First-principles data

At the HSE06 level, hexagonal Na6GeTe in #187 shows a calculated band gap of 0.00 eV.
At the GFN1-xTB (tight binding) level, orthorhombic boron nitride in #42 (+1.2% biaxial strain in the (010) plane) shows a volume of 9.5 Å³ per atom. Experimentally, unstrained BN (F-43m) has a volume of 5.91 Å³/atom (diffraction).
At the PET-MAD-S 1.6 (machine-learned potential) level, Nb3ZrN4 in C2/m shows a lowest optical phonon at the zone centre (negative if imaginary) of -150.8 cm⁻¹.
At the PBEsol level, a free-standing 2D crystal of ZnBi2Te4 shows an ionization potential of 5.12 eV.
At the LAK level, Ge2Si3 in C2/m (+2.4% biaxial strain in the (001) plane) shows a hole mass (harmonic mean over directions) of 0.177 m_e.
At the SevenNet-0 (machine-learned potential) level, orthorhombic Sr2SnZrO6 in #25 (remark: without LO-TO splitting) shows a top optical phonon of 738 cm⁻¹.
According to optB88-vdW, trigonal ordered HfS0.5Se1.5 in #156 (-0.5% biaxial strain in the (0001) plane) has a volume of 24.6 Å³ per atom.
At the r2SCAN+D3(BJ) level, monoclinic ordered In0.5Ga0.5N in #8 (-1.5% uniaxial strain along [001]) shows a hole mass (harmonic mean over directions) of 0.266 m_e.
At the r²SCAN level, austenite (elemental iron) (remark: not the ground state) shows a net moment of 2.81 μB per atom. As measured, Fe (fcc, Fm-3m) has a saturation moment per atom of 2.5 μB (film, metastable fcc, epitaxial, high-spin, lattice constant 3.65 A).
At the GW (G0W0@PBEsol) level, GaAl2AsSb2 in Pm shows a calculated smallest direct gap of 1.016 eV.
At the PBEsol level, BaCa2S3 in P-3m1 shows an energy of formation of -2.15 eV per atom.
At the r²SCAN level, a free-standing 2D crystal of Hf2TiSe6 (-1% uniaxial strain along a shortest lattice vector) shows an energy relative to the unstrained cell of 1.022 meV/atom and a uniaxial stress, positive in tension of -0.755 N/m.